Computed values

Task: estimate the PBEsol result for TiO₂ (titanium dioxide) [P6₂22].
Answer: V/N 20 A^3/atom
As measured, TiO2 (P42/mnm) has a volume of 10.38 Å³/atom (diffraction).

Task: estimate the LDA result for NbWMo2Se8 [P-6m2] (+0.75% uniaxial strain along [1-100]).
Answer: density of electronic states g(E) within roughly 0.4 eV on either side of the Fermi level 0.230 states/eV per atom

Q: What does HSE06@PBE give for Tl₃AsSe₂S [Cm] (+0.75% isotropic strain within the (001) plane)?
A: The calculated minimum direct band gap is 0.767 eV.

Q: What does rSCAN give for NaFeO₂ (sodium ferrite) [C2/m]?
A: The net spin moment is 0.0 μB/atom.
Experiment gives NaFeO2 (R-3m) a saturation moment per atom of 1.25 μB (in a saturating field, pulsed-field magnetization to 25 T).

Task: estimate the PBE result for ordered Mg₀.₅Zn₀.₅S₀.₅Se₀.₅ [P3m1].
Answer: CBM effective mass 0.16 m₀

Task: estimate the HSE06@PBE result for Ba2ZrSnO6 [Fm-3m].
Answer: calculated band-gap energy 6.0 eV
When BaZr0.5Sn0.5O3 (alloy, Pm-3m) is measured, the band gap is 4.2 eV (UV-vis diffuse reflectance at room temperature).

Q: What does r2SCAN give for Zn2InFeO5 [P63/mmc]?
A: The maximum site-projected spin moment is 4.140 μ_B.

Q: What does PBE give for Sr₂VSbO₆ [P4/mmm]?
A: The density ρ is 5.716 g/cm³, the ⟨dNN⟩ is 2.147 Å, the cell parameter a is 5.707 Å, the cell length c is 3.960 Å and the average distance from the Sb site to its 6 nearest neighbors is 1.976 Å.